Simulation summary

Compound	Space group	measured	Functional	Result
Ba4Sr(O2)5	I4/m	-	HSE06	computed minimum vertical gap between the valence and conduction bands 3.95 eV; computed band gap in the presence of spin-orbit coupling 3.94 eV
orthorhombic perovskite YGaO3	-	-	r²SCANh	computed minimum vertical gap between the valence and conduction bands 5.80 eV; density 6.30 g/cm3; energy above the lowest-energy combination of other phases 30 meV per atom
ordered Rb0.5K0.5Sn	I41/acd	-	HSE06	computed minimum vertical gap between the valence and conduction bands 1.32 eV; computed band gap in the presence of spin-orbit coupling 1.29 eV
Ag2GaBSe4	I-4	-	HSE06	computed minimum vertical gap between the valence and conduction bands 1.94 eV; computed band gap in the presence of spin-orbit coupling 1.88 eV; density 5.76 g/cm3; energy above the lowest-energy combination of other phases 25 meV per atom
zinc blende indium arsenide	F-43m	band gap = 0.35 eV (bulk), density = 5.66 g/cm³ (sphalerite)	HSEsol	computed minimum vertical gap between the valence and conduction bands 0.41 eV; density 5.70 g/cm3; energy above the lowest-energy combination of other phases -267 meV per atom
Sr4RuO6	R-3c	-	HSE06	computed minimum vertical gap between the valence and conduction bands 1.94 eV; computed band gap in the presence of spin-orbit coupling 1.86 eV
Cs2GeTe3	C2/m	-	HSE06	computed minimum vertical gap between the valence and conduction bands 1.53 eV; computed band gap in the presence of spin-orbit coupling 1.33 eV
beta-gallium(II) sulfide	P63/mmc	smallest direct gap = 2.79 eV (powder, diffuse reflectance)	HSE06	computed minimum vertical gap between the valence and conduction bands 2.56 eV